Simulation summary

DFT (PBEsol) run on CaMg₂Sb₂ (P3̄m1) finished: lowest optical phonon frequency at Γ (imaginary shown as negative) = 77.63 cm-1, directionally averaged lattice thermal conductivity κL at 300 K = 4.925 W/m-K, κ_lat ⊥ c at 300 K = 4.930 W/m-K, κph ∥ c at 300 K = 4.914 W/m-K, Tr(κL)/3 at 300 K with zero isotopic mass variance = 4.979 W/m-K [experimental value: thermal conductivity = 4.55 W/(m K) (polycrystal, 295 K, laser flash)]